Calculations on InGa$_3$P$_2$Sb$_2$ [Cmm2] with PBEsol (remark: without LO-TO splitting) yield a top zone-centre optical mode of 312 1/cm.
With rVV10, we obtain for C$_{18}$H$_{10}$Te$_4$ [P$\bar{1}$] (at 3 GPa) (remark: without LO-TO splitting) a top zone-centre optical mode of 3169 1/cm.
With PET-OMAD-S (machine-learned potential), we obtain for V6C3P [R3] (remark: without LO-TO splitting) a top zone-centre optical mode of 712 1/cm.
With EAM (force field), we obtain for TiPd$_7$ [P$\bar{6}$m2] (remark: without LO-TO splitting) a top zone-centre optical mode of 263 1/cm.
Calculations on P$_2$O$_2$Se [I4/mmm] with MACE-MPA-0 (machine-learned potential) (remark: without LO-TO splitting) yield a top zone-centre optical mode of 400 1/cm.
Calculations on C$_4$H$_4$N$_8$O$_2$ [P2$_1$/c] (at 3 GPa) with rVV10 (remark: without LO-TO splitting) yield a top zone-centre optical mode of 3248 1/cm.
With PET-OMAD-S (machine-learned potential), we obtain for TlZnSbBr6 [P312] (remark: without LO-TO splitting) a top zone-centre optical mode of 177 1/cm.
Calculations on Ti$_5$IrGa$_2$ [I4/mmm] with MACE-MPA-0 (machine-learned potential) (remark: without LO-TO splitting) yield a top zone-centre optical mode of 236 1/cm.
With SevenNet-0 (machine-learned potential), we obtain for MoRh$_6$Sn [P4/mmm] (remark: without LO-TO splitting) a top zone-centre optical mode of 204 1/cm.
Calculations on Mg2Mn2S3Se [R-3m] with PET-OMat-S (machine-learned potential) (remark: not the ground state; without LO-TO splitting) yield a top zone-centre optical mode of 351 1/cm.
With PBEsol, we obtain for Cu2HgGeS3Se [Cm] (remark: without LO-TO splitting) a top zone-centre optical mode of 362 1/cm.
With PET-OMat-S (machine-learned potential), we obtain for Cr4AlGa [Cmmm] (remark: without LO-TO splitting) a top zone-centre optical mode of 360 1/cm.
Calculations on GaAl$_5$P$_6$ [P31m] (uniaxial [11$\bar{2}$0] strain of -0.5%) with PBEsol (remark: without LO-TO splitting) yield a top zone-centre optical mode of 437 1/cm.
Calculations on cubic CsPbCl$_3$ [Pm$\bar{3}$m] with LDA (remark: without LO-TO splitting) yield a top zone-centre optical mode of 184 1/cm.
Calculations on La$_2$Lu$_2$In$_2$O [I4/mmm] with HSE06 (remark: without LO-TO splitting) yield a top zone-centre optical mode of 316 1/cm.
Calculations on Ta4OsFe3 [P4/mmm] with PET-OMat-S (machine-learned potential) (remark: without LO-TO splitting) yield a top zone-centre optical mode of 206 1/cm.
With PET-OMat-S (machine-learned potential), we obtain for Mo$_2$Ir$_3$Co$_3$ [Pm] (remark: without LO-TO splitting) a top zone-centre optical mode of 239 1/cm.
With PET-OMat-S (machine-learned potential), we obtain for LaCoGa$_2$ [Cmcm] (remark: without LO-TO splitting) a top zone-centre optical mode of 218 1/cm.
With GFN1-xTB (tight binding), we obtain for In$_6$N$_5$As [P31m] (remark: without LO-TO splitting) a top zone-centre optical mode of 433 1/cm.
With CHGNet 0.3.0 (machine-learned potential), we obtain for MgCu2F6 [P-31m] (remark: without LO-TO splitting) a top zone-centre optical mode of 451 1/cm.
With MACE-MPA-0 (machine-learned potential), we obtain for CaLaAgS$_2$Se [Cmcm] (remark: without LO-TO splitting) a top zone-centre optical mode of 252 1/cm.
When C10H10Fe (P21/c) at ambient pressure is measured, the highest zone-centre phonon is 3105 cm⁻¹ (powder, 295 K, FTIR in KBr pellet). With rVV10, we obtain for monoclinic ferrocene (C$_{10}$H$_{10}$Fe) (at 4 GPa) (remark: without LO-TO splitting) a top zone-centre optical mode of 3219 1/cm.
Calculations on Fe$_5$B$_2$Ga [I4/mcm] with SevenNet-l3i5 (machine-learned potential) (remark: without LO-TO splitting) yield a top zone-centre optical mode of 541 1/cm.
With CHGNet 0.3.0 (machine-learned potential), we obtain for a 2D form of TaS$_2$ (remark: without LO-TO splitting) a top zone-centre optical mode of 303 1/cm.